Computed values

crystal; symmetry; method; bulk modulus [GPa]; observed
helvine (Mn₄Be₃Si₃O₁₂S); -; r2SCANh; 125; bulk modulus = 111 GPa (helvite, single crystal, single-crystal compression)
Mg48Si34O85(OH)62; Pm; BLYP, Reuss's bound, as under hydrostatic pressure; 42; -
δ-NbN; -; BLYP; 279; bulk modulus = 292 GPa (single crystal, from measured single-crystal elastic constants)
monoclinic WZnO₄; -; HSE06+D3; 165; bulk modulus = 145 GPa (wolframite, powder, high-pressure x-ray diffraction)
rock-salt SrSe; -; optB86b-vdW; 45; bulk modulus = 45.2 GPa (powder)
delta-MoN; P6₃mc, #186; r2SCAN+D3; 369; bulk modulus = 335 GPa (hexagonal delta, powder, synchrotron XRD in diamond-anvil cell)
bismuthinite (Bi₂S₃); Pnma, #62; rVV10, Reuss's bound, as under hydrostatic pressure; 36; bulk modulus = 36.6 GPa (pressure-volume equation of state)
ilmenite TiFeO₃; R3̄, #148; HSEsol; 201; bulk modulus = 177 GPa (ilmenite, isothermal, K' fixed at 4, high-pressure X-ray diffraction)
Na3Li(SO4)2·6H2O; R3c; r2SCAN0; 34; -
beta-SiC; -; rVV10; 206; bulk modulus = 224 GPa (β (cubic))
CsH₂PO₄; P2₁/m, #11; LDA; 32; -
CuCs₂Cl₄; Pnma, #62; vdW-DF3-opt2; 16; bulk modulus = 15 GPa
CaO₂H₂; P3̄m1, #164; HSEsol, Reuss's bound, as under hydrostatic pressure; 33; bulk modulus = 32.2 GPa (single crystal, Brillouin scattering)
YAG (Al₅Y₃O₁₂); Ia3̄d, #230; r2SCAN+D4; 190; bulk modulus = 180 GPa
fluorite CaF₂; -; OFR2; 91; bulk modulus = 86 GPa (fluorite, equation of state)
cubic SrF₂; -; r²SCAN; 74; bulk modulus = 71.3 GPa
gamma-CuBr; F-43m; HSE06; 41; bulk modulus = 36.6 GPa (powder, high-pressure neutron diffraction)
LaB6; Pm-3m; vdW-DF-cx; 177; bulk modulus = 173 GPa (CaB6 type)
hcp Er; -; B3LYP; 43; bulk modulus = 41.1 GPa (298 K, isothermal)
B2 AlRu; Pm3̄m, #221; HSEsol; 237; bulk modulus = 208 GPa
AlTa₄C₃ MAX phase; -; LDA; 259; bulk modulus = 260 GPa
trigonal Bi₂Mg₃; -; PBE+D3; 41; bulk modulus = 37 GPa (trigonal CaAl2Si2-type, 300 K, equation of state fit to powder XRD)
tetragonal GeO₂; -; vdW-DF2, Reuss's bound, as under hydrostatic pressure; 163; bulk modulus = 259 GPa (single crystal, ultrasonics)
Ca3Cr2Si3O12; Ia-3d; HSE06+D3; 168; bulk modulus = 162 GPa (300 K, Brillouin scattering)